Calculated properties

CrTa5C6 (C2/m)
functional: PET-OMat-S (machine-learned potential)
compression modulus: 306 GPa

CsCl-type thallium monobromide, on the lattice of TlCl
functional: WC
calculated minimum direct band gap: 1.179 eV
experiment: unstrained TlBr (Pm-3m): smallest direct gap = 3.05 eV (optical)

NiAs-type beryllium telluride (P63/mmc)
functional: PBEsol
compression modulus: 75 GPa
experiment: BeTe (F-43m): bulk modulus = 66.8 GPa

L10 PtCo, at 3 GPa
functional: PBE
density of states within about 0.2 eV of the Fermi energy: 1.054 states/eV per atom
mean magnitude of the group velocity on the Fermi surface: 3.985 10⁵ m/s
spin polarisation of the electronic states near the Fermi level: -61.60 %
largest atomic spin magnetic moment: 1.830 μB
experiment: PtCo (P4/mmm): ordered moment = 1.7 μB (for Co, on a powder)

NbScMg2O6 (P4/mmm)
functional: mBJ
calculated minimum direct band gap: 3.278 eV

TiSiO4 (titanium orthosilicate) (Cmmm)
functional: r2SCAN
remark: without LO-TO splitting
maximum zone-center phonon frequency (no LO-TO splitting): 874 cm-1

SnTeO4 (Cmmm)
functional: r2SCAN
remark: doubtful: it includes the strain energy of another functional's geometry
ΔHf: -1.27 eV per atom

CrB-type calcium monosilicide, at 8 GPa
functional: PBEsol
remark: without LO-TO splitting
maximum zone-center phonon frequency (no LO-TO splitting): 436 cm-1
experiment: CaSi (Cmcm): highest zone-centre phonon = 355.9 cm⁻¹ (film, micro-Raman at room temperature)

Sn2VMoSe8 (P2/m), at 6 GPa
functional: LDA
density of states within about 0.4 eV of the Fermi energy: 0.545 states/eV per atom

ZrTi3Si4 (Pm), +1% biaxial strain in the (100) plane
functional: PET-OMAD-S (machine-learned potential)
energy difference ΔE with respect to the unstrained lattice: 2.808 meV atom⁻¹
half-trace of the in-plane stress tensor (compression negative): 2.892 GPa

Al2GaAs3 (I-4m2), +1% uniaxial strain along [001]
functional: PET-MAD-S 1.6 (machine-learned potential)
energy difference ΔE with respect to the unstrained lattice: 0.521 meV atom⁻¹
tension-positive uniaxial stress: 0.731 GPa

Nb3Hf (P4/mmm)
functional: LDA
density of states within about 0.2 eV of the Fermi energy: 1.514 states/eV per atom
mean magnitude of the group velocity on the Fermi surface: 4.140 10⁵ m/s

ZnHgFeCr (P4mm)
functional: SevenNet-0 (machine-learned potential)
remark: not the ground state
V/N: 14.7 A^3/atom

V4CN3 (P3m1), at 1.5 GPa
functional: SevenNet-l3i5 (machine-learned potential)
V/N: 10.9 A^3/atom

In4P3As (Cm), +1.5% biaxial strain in the (001) plane
functional: MACE-MPA-0 (machine-learned potential)
energy difference ΔE with respect to the unstrained lattice: 3.634 meV atom⁻¹
half-trace of the in-plane stress tensor (compression negative): 1.403 GPa

Pt11Fe2Mn2Ge5 (R-3m)
functional: PBE
V/N: 15.4 A^3/atom